Calculated properties

Task: estimate the HSE06+D3(BJ) result for P incorporated on the S sublattice (P_S) (site 1 of 2) in arsenic monosulfide (P2_12_12_1) (1/16 substitution).
Answer: theoretical width of the largest electronic gap close to E_F 1.349 eV, theoretical energy gap between occupied and unoccupied states 1.349 eV, total magnetic moment per cell 1 Bohr magnetons and maximum atom-resolved spin moment 0.345 Bohr magnetons
In the lab, undoped AsS (P21/c) shows a band gap of 2.4 eV (single crystal, photoconductivity threshold).

Q: What does RS-DDH give for a neutral Al vacancy (site 4 of 7) in Al7P2As3Sb2 (R3m) (56-atom cell) (remark: doubtful: the moment doesn't fit the electron count, so bands are partly filled on this k-mesh)?
A: The theoretical width of the largest electronic gap close to E_F is 0.227 eV, the theoretical energy gap between occupied and unoccupied states is 0.000 eV, the total magnetic moment per cell is 2 Bohr magnetons and the maximum atom-resolved spin moment is 0.256 Bohr magnetons.

Task: estimate the DFT-HSE06 result for Ga incorporated on the Cd sublattice (Ga_Cd) (site 4 of 5) in Cd7HgS7Se (Cm) (1/14 substitution).
Answer: theoretical width of the largest electronic gap close to E_F 1.467 eV and theoretical energy gap between occupied and unoccupied states 0.000 eV

Task: estimate the DFT-PBEsol result for MgCd2Zn3Te6 (Cm).
Answer: theoretical width of the largest electronic gap close to E_F 0.931 eV and theoretical energy gap between occupied and unoccupied states 0.931 eV